Calculated properties

Within PBEsol, β-cristobalite SiO2 (I-42d) (+1% uniaxial strain along [001]) is found to have a calculated Eg (direct) of 5.756 eV. Experimentally, unstrained SiO2 (P42/mnm) has an optical gap of 8.75 eV (single crystal, 290 K, optical absorption threshold).